DFT results

At the DFT-r2SCAN level, Co3Zn2Ge in P-3m1 shows a formation enthalpy of -0.03 eV/atom.
According to DFT-PBEsol, AlBCu2Se4 in No. 82 has a formation enthalpy of -0.36 eV/atom.
At the r²SCAN+D3(BJ) level, the hafnium vanadium tin sulfide HfVSnS6 in No. 156 (ferromagnetically ordered) (remark: doubtful: it includes the strain energy of another functional's geometry) shows a formation enthalpy of -1.13 eV/atom.
According to MACE-MPA-0 (machine-learned potential), DyNi2Pb in Fm-3m has a formation enthalpy of -0.26 eV/atom.
At the SevenNet-0 (machine-learned potential) level, HInOSe in No. 11 shows a formation enthalpy of -0.98 eV/atom.
At the DFT-r2SCAN level, Mn3Co5Pd2 in P3m1 shows a formation enthalpy of 0.06 eV/atom.
At the TPSS level, OPSe2Y4 in No. 10 shows a formation enthalpy of -2.07 eV/atom.
At the DFT-HSE06 level, RuSb4 in C2221 shows a formation enthalpy of -0.22 eV/atom.
According to rVV10, C16H11BrO in No. 1 has a formation enthalpy of -0.14 eV/atom.
At the DFT-PBEsol level, Sr2ZnBN3 in P4/mmm shows a formation enthalpy of -0.61 eV/atom.
According to RPA@r²SCAN, the tungsten cobalt nickel silicide WCoNi2Si5 in No. 44 has a formation enthalpy of -0.14 eV/atom.
At the DFT-HSE06 level, BaLaNiRuO6 in I-4 (remark: doubtful: it includes the strain energy of another functional's geometry) shows a formation enthalpy of -2.18 eV/atom.
According to DFT-HSE06, Lu3Rh2Pt in P4/mmm has a formation enthalpy of -1.22 eV/atom.
At the DFT-r2SCAN level, CdK2S4Si in No. 121 shows a formation enthalpy of -1.04 eV/atom.
At the PET-MAD-S 1.6 (machine-learned potential) level, intermetallic Mg5Ag6Ga in No. 71 shows a formation enthalpy of -0.19 eV/atom.
According to DFT-HSE06, Ta2Co2AlP in I-42d has a formation enthalpy of -0.45 eV/atom.
At the WC level, intermetallic TaMnGa in No. 107 (remark: doubtful: it includes the strain energy of another functional's geometry) shows a formation enthalpy of -0.12 eV/atom.
According to PET-OMat-S+D3(BJ) (machine-learned potential), Ga2SSeTe in No. 6 has a formation enthalpy of -0.46 eV/atom.
According to MACE-MPA-0+D3(BJ) (machine-learned potential), the lanthanum lutetium sulfide LaLuS3 in No. 62 has a formation enthalpy of -2.31 eV/atom.
At the optPBE-vdW level, intermetallic Pt2Fe5Pd in No. 44 (remark: doubtful: it includes the strain energy of another functional's geometry) shows a formation enthalpy of 0.05 eV/atom.
At the SevenNet-l3i5 (machine-learned potential) level, AgInTe2 in P21 shows a formation enthalpy of -0.28 eV/atom. As measured, AgInTe2 (I-42d) has a formation enthalpy of -115.1 kJ/mol, or -0.2982 eV/atom (powder, 298 K, solid-state EMF at 420-489 K).
According to DFT-PBEsol, BaCaSb in P4/nmm has a formation enthalpy of -0.87 eV/atom.
At the DFT-HSE06 level, the lithium magnesium platinum antimonide LiMgPtSb in No. 216 shows a formation enthalpy of -0.73 eV/atom.
At the BLYP level, intermetallic CuFe3PtNi in No. 6 (remark: doubtful: it includes the strain energy of another functional's geometry) shows a formation enthalpy of 0.03 eV/atom.